Within DFT (PBEsol), Sr2Hg2InGa5 (C2) is found to have a compression modulus of 51 GPa. TaPtTe4 (P2/m) was studied in DFT-LDA (remark: doubtful: it includes the strain energy of another functional's geometry), where its heat of formation equals -0.2 eV per atom. Ga2Al3N5 (C2/m) was studied in HSE06 hybrid DFT, where its lattice parameter a equals 9.192 angstrom, its cell parameter along the b axis equals 4.104 angstrom, its c equals 6.497 angstrom, its mass density equals 5.562 g/cm3, its mean distance to the closest neighbouring atom equals 2.026 angstrom and its ∠(a, c) of the conventional cell equals 135.0 deg. Within DFT (PBEsol), Tl₂LiMnH₆ (P3̄m1, no. 164) (under 6 GPa pressure) is found to have a net magnetic moment μ of 0.2 μB per atom. Within WC, Sr2RhPt3Si4 (P-4m2) is found to have a near-Fermi-level density of states (DOS, window half-width ≈ 0.2 eV) of 0.475 states/eV per atom. Hf₃B₂ (P4/mbm, no. 127) was studied in DFT (PBEsol), where its near-Fermi-level density of states (DOS, window half-width ≈ 0.2 eV) equals 0.885 states/eV per atom. Within r2SCAN meta-GGA, VCrB₈ (Pmn2₁, no. 31) (under 8 GPa pressure) is found to have a lattice parameter a of 2.832 angstrom, a cell parameter along the b axis of 10.94 angstrom, a c of 4.732 angstrom, a mass density of 4.292 g/cm3, a mean distance to the closest neighbouring atom of 1.796 angstrom and a mean bond length between the V site and its 12 nearest neighbours of 2.179 angstrom. Y₂C electride (R3̄m, no. 166) (under +2.25% shear between [112̄0] and [0001]) was studied in DFT (PBEsol), where its near-Fermi-level density of states (DOS, window half-width ≈ 0.2 eV) equals 0.927 states/eV per atom, its Fermi-surface average of vF equals 2.281 10⁵ m/s, its strain energy equals 0.353 meV atom⁻¹ and its shear stress component equals 0.261 GPa. Within OFR2, Pb2AlBiO6 (I4/m) is found to have a calculated band gap of 0.6 eV. Within HSE06 hybrid DFT, Ge2Te3 (P-31m) (+0.5% uniaxial strain along [0001]) is found to have a calculated band gap of 0.0 eV. In experiments on Mn3N2 (I4/mmm), the ordered moment is 3.4 μB (for Mn, 11 K, neutron powder diffraction). Mn₃N₂ (I4/mmm, no. 139) was studied in DFT-LDA (remark: not the ground state), where its near-Fermi-level density of states (DOS, window half-width ≈ 0.2 eV) equals 0.802 states/eV per atom, its spin polarization P close to the Fermi level equals -12.86 % and its maximum local spin moment equals 2.679 μ_B. Measurements on SeO2 (P42/mbc) find a volume of 14.65 Å³/atom (173 K, diffraction). Within rev-vdW-DF2, SeO2 (Fm-3m) is found to have a volume of 11 Å³/atom. In₂Ga₂BSb₅ (R3m, no. 160) was studied in PET-OMAD-S (machine-learned potential), where its volume equals 29 Å³/atom. ZrMo₂SnTe₈ (P2/m, no. 10) (under 4 GPa pressure) was studied in r2SCAN+rVV10, where its volume equals 26 Å³/atom. Within rev-vdW-DF2, SiSe₂ (P3̄m1, no. 164) (-1% uniaxial strain parallel to [112̄0]) (remark: doubtful: the gap is so narrow that the bands may be inverted) is found to have a hole effective mass mh* harmonically averaged over directions of 0.356 m_e. NdMgPO (R3̄m, no. 166) was studied in HSE06 hybrid DFT, where its net magnetic moment μ equals 0.8 μB per atom. PtPdZnGa (P4mm, no. 99) was studied in r2SCAN meta-GGA, where its calculated band gap equals 0.0 eV. Within SevenNet-0 (machine-learned potential), Ca2VRh3 (R-3m) is found to have a C44 of 20.55 GPa, a maximum zone-centre vibrational frequency of the computational cell of 234.9 1/cm, a Poisson's ratio (Voigt–Reuss–Hill average) of 0.391, a vL (polycrystal) of 4.721 km s⁻¹, a polycrystalline transverse sound velocity of 1.997 km s⁻¹ and a Debye temperature from elastic constants of 255.4 K. Within r2SCAN meta-GGA, Zr3Mo5 (Im-3m) is found to have a mass density of 8.854 g/cm3, a mean distance to the closest neighbouring atom of 2.842 angstrom, a lattice parameter a of 6.562 angstrom and a mean bond length between the Zr site and its 8 nearest neighbours of 2.842 angstrom. Within r2SCAN meta-GGA, Sr2CaTl2As4 (C2/m) is found to have a heat of formation of -0.8 eV per atom. Within BEEF-vdW, Pd₃CoPtNi₅ (Pm, no. 6) is found to have a net magnetic moment μ of 0.6 μB per atom. Within HSE06 hybrid DFT, HfSi₆C₇ (Imm2, no. 44) is found to have a volume of 11 Å³/atom. Within SevenNet-0 (machine-learned potential), MgHf₂C (R3m, no. 160) is found to have a min. optical phonon freq. at Γ (imag. as negative) of 82.29 1/cm. Within DFT-LDA, Si₅Ge₆C (Pm, no. 6) is found to have a near-Fermi-level density of states (DOS, window half-width ≈ 0.4 eV) of 0.070 states/eV per atom.